PBE predicts that Mg4ZnO5 (space group C2/m) has a calculated widest DOS gap near the Fermi level EF of 3.469 eV and a calculated energy gap between occupied and unoccupied states of 3.469 eV.
Experiment gives RuSe2 (Pa-3) a band gap of 0.9 eV. PBE predicts that RuSe2 (space group Pa-3) has a calculated energy gap of 0.26 eV.
optB88-vdW predicts that a tetragonal hafnia(100) slab (thickness t = 9.0 Å) has a VBM depth below vacuum of 5.23 eV.
rev-vdW-DF2 gives an ultrathin sheet of hexagonal MoSeTe (space group P6_3mc) (1-layer) a calculated min. direct gap of 1.319 eV.
PBEsol gives the point defect V_Y[0] in tetragonal YLaSi (space group I4/mmm) (supercell of 30 atoms) a density of states N(E) averaged over approximately EF ± 0.4 eV of 0.990 states/eV per atom.
PET-OMat-S (machine-learned potential) predicts that hexagonal PtMn3 (space group P6_3/mmc) has a formation energy from the elements of -0.21 eV per atom.
As measured, GaSb (P63mc) has a band gap of 0.84 eV (nanostructure, monochromated valence EELS onset). WC gives 2H-gallium antimonide a calculated energy gap of 0.00 eV.
PBEsol predicts that a tetragonal ZnCu2(100) slab (space group I4/mmm) (thickness t = 5.3 Å) has a workfunction of 4.42 eV.
In experiments on bulk Ga2Se3 (Cc), the band gap is 2.28 eV (optical absorption edge). PBE gives a monoclinic digallium triselenide(010) slab (thickness t = 5.8 Å) a calculated min. direct gap of 1.691 eV.
PBEsol gives a 2H-silicon carbide(10-10) slab (space group P6_3mc) (d_slab = 5.3 Å, hydrogen termination) a VBM depth below vacuum of 5.05 eV.
PET-MAD-S 1.6 (machine-learned potential) gives the point defect V_Se[0] in trigonal Zn2Mg2S3Se (space group P3m1) (32-atom cell, μi = μi(pure element)) a ΔEf of 4.04 eV.
rev-vdW-DF2 predicts that an ultrathin sheet of CdI2-type ferrous iodide (1-layer) has a workfunction of 5.14 eV.
LAK predicts that an ultrathin sheet of monoclinic ordered GeS0.5Se0.5 (space group P2_1/m) (1-layer) has an EA of 3.04 eV.
r2SCAN gives the point defect Si_Ga in trigonal Al2GaAs3 (space group P3m1) (11.1% Si doping) an a-axis lattice constant of 4.019 Å, a c of 9.790 Å, a mean distance between the dopant and its 4 nearest neighbours of 2.409 Å and a change in average atomic volume of -0.054 %.
PBEsol predicts that the point defect V_Al[0] in trigonal ordered Sc0.5Al0.5N (space group P3m1) (supercell of 36 atoms) has an average outward displacement of the defect's nearest neighbors of 0.309 Å and a largest atomic shift in the host crystal of 0.395 Å.
GFN1-xTB (tight binding) gives the point defect B_C in tetragonal Si5C (space group I-4m2) (1 out of 5) a density of states N(E) averaged over approximately EF ± 0.4 eV of 0.184 states/eV per atom.
MACE-MPA-0 (machine-learned potential) gives tetragonal Cr2WNbN2 (space group P4mm) a bulk modulus K of 246 GPa.
rev-vdW-DF2 predicts that a sheet of PtTe (space group R-3m) (3 layers) has a density of states N(E) averaged over approximately EF ± 0.2 eV of 0.491 states/eV per atom.
As measured, Fe (Im-3m) has a work function of 4.81 eV ((111) face). PBEsol predicts that the (111) face of cubic Fe (iron) (space group Fm-3m) (thickness t = 9.8 Å) (remark: doubtful) has a workfunction of 5.32 eV.
PBE predicts that the (100) surface of BaCuRuAs2 (space group I-4m2) (4.1 Å film) has a surface energy per unit area of 0.68 J/m2.
MACE-MPA-0+D3(BJ) (machine-learned potential) gives rhombohedral Hf2N2ClBr (space group R3m) an elastic tensor component C44 of 11.96 GPa and a Hill-averaged Poisson ratio of 0.299.
PBEsol predicts that an orthorhombic Sr2LiGe3(010) slab (space group Pnnm) (thickness t = 5.9 Å) has a density of states N(E) averaged over approximately EF ± 0.2 eV of 0.185 states/eV per atom.
EAM (force field) gives orthorhombic CuAuPtCo (space group Pmm2) a frequency of the lowest Γ-point optical mode (negative values denote imaginary frequencies) of 69.88 cm-1.
PET-OMat-S (machine-learned potential) predicts that the point defect C_i[0] in Nb2CSn MAX phase (space group P6_3/mmc) (32-atom cell, μi = μi(pure element)) has a ΔEf of 3.22 eV.
PBEsol predicts that tetragonal GaIn4La3 (space group I4/mcm) has an atomic volume of 27.5 Å³ per atom.
LDA gives an ultrathin sheet of hexagonal ordered InSe0.5S0.5 (space group P6_3mc) (2L) (remark: doubtful) an EA of 5.21 eV.
PBEsol gives the (10-10) face of trigonal Nb2C (niobium subcarbide) (space group P-3m1) (thickness t = 5.4 Å) a workfunction of 3.46 eV.
AM05 gives orthorhombic NbTaNaKO6 (space group Pmmm) a formation energy from the elements of -2.54 eV per atom.
PBE+D3(BJ) gives the point defect V_Te[0] (6-fold site) in triclinic ordered Sb2Se1.5Te1.5 (space group P-1) (30-atom cell, μi = μi(pure element)) a ΔEf of 1.61 eV.
PBEsol predicts that a wurtzite cadmium telluride(10-10) slab (space group P6_3mc) (thickness t = 7.9 Å) has a surface energy per unit area of 0.24 J/m2.
PET-OMat-S (machine-learned potential) gives the point defect Fe_Ni[0] (next to 8 Ni and 4 Pt) in tetragonal Ni6PtFe (space group P4/mmm) (32-atom cell, μi = μi(pure element)) a ΔEf of -0.25 eV.
LDA predicts that the point defect Sn_In in trigonal InSc5N6 (space group P-3m1) (1 out of 4) has an a-axis lattice constant of 3.162 Å, a c of 15.40 Å, a mean distance between the dopant and its 6 nearest neighbours of 2.214 Å and a change in average atomic volume of -0.265 %.